Simulation summary

Calculations on BeAl2O4 (space group Pnma) with GGA-PBEsol yield a unit cell dimension a of 9.426 Å, a lattice constant b of 5.488 Å and a unit cell dimension c of 4.437 Å. Experiment gives it a = 9.396, b = 5.471, c = 4.424 Å (298 K, diffraction, on the paper's own axes).

With vdW-DF2, we obtain for Sb5O7I (space group P21/c) a formation energy of -1.37 eV/atom.

Calculations on Ca5(PO4)3F (space group P63/m) with BLYP yield a compression modulus of 75 GPa. Measurements on it find a bulk modulus of 94 GPa (fluorapatite, mineral, ultrasonic).

Calculations on Tl3VS4 (space group I-43m) with optB86b-vdW yield an atomic volume of 26.6 Å^3/atom. As measured, Tl3VS4 (I-43m) has a volume of 26.41 Å³/atom (diffraction).

Calculations on gamma'-MoC (space group P63/mmc) with vdW-DF-cx yield a compression modulus of 352 GPa.

Calculations on red lead (Pb3O4) with revPBE+D3 yield a theoretical band gap E_g of 1.18 eV. Experimentally, Pb3O4 (P42/mbc) has a band gap of 2.1 eV (diffuse reflectance spectroscopy).

With revPBE, we obtain for chromium diantimonide (space group Pnnm) a formation energy of 0.04 eV/atom.

With AM05, we obtain for rhombohedral silver tantalate (space group R3c) an atomic volume of 12.0 Å^3/atom. In the lab, it shows a volume of 12.10 Å³/atom (diffraction).

With HSE06+D3, we obtain for Cu6Sn5 (space group C2/c) a compression modulus of 104 GPa. When Cu6Sn5 (C2/c) is measured, the bulk modulus is 84.4 GPa (ultrasonic pulse-echo).

With GGA-PBEsol, we obtain for cobalt(II) bromide (space group P-3m1) an atomic volume of 23.5 Å^3/atom.

With PBE0, we obtain for B20 cobalt monosilicide (space group P2_13) a unit cell dimension a of 4.441 Å. Experimentally, it has a = 4.443 Å (FeSi type (B20)).

With B3LYP, we obtain for skutterudite CoAs3 (space group Im-3) a formation energy of -0.15 eV/atom.